1. WMoTe4 [P-6m2], W_{Te}⁰ defect (next to 3 W), 24-atom cell: DFT-PBE largest spin moment on one atom 0.000 μB
2. Cd3SeS2 [Cmc21], Al substituting for Cd (next to 2 S and 2 Se), 16.7% Al: DFT (r2SCAN) lattice constant a 12.60 Å, lattice constant b 7.319 Å, lattice constant c 6.839 Å, mean distance from the doped site to its 4 nearest neighbours 2.351 Å, change in volume per atom -1.107 %
3. VCa3CAs2 [P-6m2], Va_{V}⁰ defect, 28-atom cell, from the pure elements: MACE-MPA-0 (machine-learned potential) formation energy 0.38 eV
4. Zn2CdMgS4 [R3m]: DFT-PBEsol formation energy -0.89 eV per atom
5. CaCdC2O6 [R-3], Si substituting for C, 1 in 8: DFT-PBEsol substitution energy -1.96 eV
6. SrH2 (strontium hydride) [Fm-3m]: DFT-PBE lattice constant a 5.870 Å, density 2.943 g/cm³, mean distance to the nearest neighbour 2.542 Å, shortest distance between two atoms 2.542 Å; vs observed: SrH2 (orthorhombic, Pnma): density 3.26 g/cm³
7. Mn3Ge [Pm-3m]: DFT-PBEsol lattice constant a 3.593 Å, density 8.498 g/cm³, mean distance to the nearest neighbour 2.541 Å, shortest distance between two atoms 2.541 Å
8. Zn2BeS2Te(0 1 0) surface [Imm2], 7.8 Å film: PET-OMat-S (machine-learned potential) surface energy 0.36 J/m²
9. ZrAsBr [P3m1], isolated sheet, 1 layer: PBE+D3(BJ) (remark: doubtful) hole mass (harmonic mean over directions) 0.735 m_e
10. Ti2ZrPb3O9 [Cmm2], Ta_{Ti} defect, 1 in 4: MACE-MPA-0 (machine-learned potential) substitution energy 0.49 eV
11. VHfSi [P4/nmm]: DFT (r2SCAN) volume 15.8 Å³ per atom
12. FeAs4 [C2/c]: DFT-PBE (remark: doubtful: the gap is so narrow that the bands may be inverted) electron effective mass 0.51 electron masses
13. CrB-type calcium monosilicide(1 0 0) surface [Cmcm], 13.5 Å film: DFT (LDA) work function 3.61 eV
14. CuInS2 [P63/mmc], (11-20) surface, 9.8 Å film: DFT (r2SCAN) surface energy 0.42 J/m²
15. ReMoW2S8 [Pm], isolated sheet, 1 layer: DFT-PBEsol density of states within about 0.2 eV of the Fermi level 0.526 states/eV per atom
16. Ti2SO [Imm2], neutral O vacancy, 32-atom cell: DFT-PBEsol mean outward shift of the defect site's first shell of neighbours 0.078 Å, largest shift of a host atom 0.117 Å
17. Ni2CoFe4(0001) surface [R-3m], 5.7 Å film: PET-OMat-S (machine-learned potential) surface energy 2.16 J/m²
18. beta-iron monoboride(0 1 0) surface, 7.4 Å film: DFT-PBEsol density of states within about 0.2 eV of the Fermi level 0.906 states/eV per atom, spin polarisation near the Fermi level -60.07 %, largest spin moment on one atom 1.640 μB
19. 1T-palladium ditelluride(11-20) surface, 10.1 Å film: DFT-PBE (remark: doubtful: it includes the strain energy of another functional's geometry) surface energy 0.60 J/m²
20. Al2TeSe [R3m], isolated sheet, 2 layers: PBE+D3(BJ) electron affinity 3.88 eV
21. GeGa2Sb2Te7 [P3m1], Te_{Sb}⁰ defect (site 2 of 2), 36-atom cell: DFT (r2SCAN) density of states within about 0.4 eV of the Fermi level 0.326 states/eV per atom
22. NiFeSi2 [P21]: PET-OMat-S (machine-learned potential) (remark: without LO-TO splitting) highest zone-center phonon 446 cm⁻¹
23. ZrTi2N3 [Immm], (010) surface, 4.4 Å film: DFT-PBEsol work function 2.68 eV
24. Mo3S4Se2, isolated sheet: HSE06@PBE (remark: doubtful) ionization energy 6.11 eV
25. CoRh [P-6m2]: DFT-PBEsol (remark: doubtful) density of states within about 0.2 eV of the Fermi level 1.280 states/eV per atom, spin polarisation near the Fermi level -0.12 %
26. VZrP [Pnma]: DFT-PBEsol volume 14.9 Å³ per atom; vs observed: volume 15.39 Å³/atom (diffraction)
27. AlB3N4 [Amm2], Vac_{B}⁰ defect (site 1 of 2), 48-atom cell: DFT-PBEsol net spin moment of the cell 3 μB, largest spin moment on one atom 0.381 μB
28. AlInN2 [P-4m2]: revPBE shear modulus (Hill average) 71.69 GPa, Young's modulus (Hill average) 184.0 GPa, Poisson's ratio (Hill average) 0.283, longitudinal speed of sound in a polycrystal 6.705 km/s, transverse speed of sound in a polycrystal 3.688 km/s, elastic Debye temperature 515.6 K
29. Ta2SnCaO7 [Imma]: DFT (LDA) hole mass (harmonic mean over directions) 0.902 m_e
30. cuprite (cuprous oxide): DFT-PBEsol calculated smallest direct gap 0.593 eV; vs observed: band gap 2.2 eV (0 K)
31. WTe2 [R3m], sheet, 2 layers: rVV10 cleavage energy 0.46 J/m²
32. TiSi (titanium monosilicide) [Cmmm], (0 1 0) surface, 12.3 Å film: WC density of states within about 0.2 eV of the Fermi level 0.691 states/eV per atom